DFT results

RbLiCdO2 (space group C2/m) ((001) biaxial strain, ε = +2%) was studied in r2SCAN, where its volume equals 16.6 Å³ per atom. Within r2SCAN, Ag4Zr2Se3S3 (space group Cm) is found to have a volume of 23.1 Å³ per atom. ceria (CeO2) (space group Fm-3m) (-1% biaxial strain in the (001) plane) was studied in PET-OMat-S+D3(BJ) (machine-learned potential), where its volume equals 13.2 Å³ per atom. In the lab, unstrained CeO2 (Fm-3m) shows a volume of 13.20 Å³/atom (diffraction). Within r2SCAN+SOC, Nb2AlC (space group R-3m) is found to have a volume of 14.8 Å³ per atom. ε-Cu3Sn (space group Pmmn) was studied in SevenNet-l3i5 (machine-learned potential), where its volume equals 14.4 Å³ per atom. When it is measured, the volume is 14.05 Å³/atom (diffraction). Within PBEsol, CdSn (space group Pm-3m) is found to have a volume of 24.4 Å³ per atom. chalcopyrite CuInS2 (space group I-42d) ((001) biaxial strain, ε = +1%) was studied in SOGGA, where its volume equals 20.6 Å³ per atom. In experiments on unstrained CuInS2 (I-42d), the volume is 21.22 Å³/atom (diffraction). Within LDA, BaSrF2 (space group R-3m) is found to have a volume of 26.4 Å³ per atom. Within HSE06, CoCu7 (space group Fm-3m) (remark: not the ground state; doubtful) is found to have a volume of 12.1 Å³ per atom. Within PBEsol, NbZr4TiN6 (space group P4mm) is found to have a volume of 11.2 Å³ per atom. RuSn2 (space group I4/mcm) (+2% biaxial strain in the (110) plane) was studied in r2SCAN+SOC, where its volume equals 20.1 Å³ per atom. Measurements on unstrained RuSn2 (I4/mcm) find a volume of 19.37 Å³/atom (diffraction). Within HSE06, SnHgTeSe (space group Cm) is found to have a volume of 33.3 Å³ per atom. BaSrZnF6 (space group Imm2) was studied in LDA, where its volume equals 14.3 Å³ per atom. Ga2PAs (space group Cm) was studied in PET-MAD-S 1.6 (machine-learned potential), where its volume equals 21.5 Å³ per atom. VNi (space group P4/mmm) was studied in optB86b-vdW, where its volume equals 11.6 Å³ per atom. Within HSE06, FeSi (space group Pm-3m) (at 12 GPa) is found to have a volume of 9.6 Å³ per atom.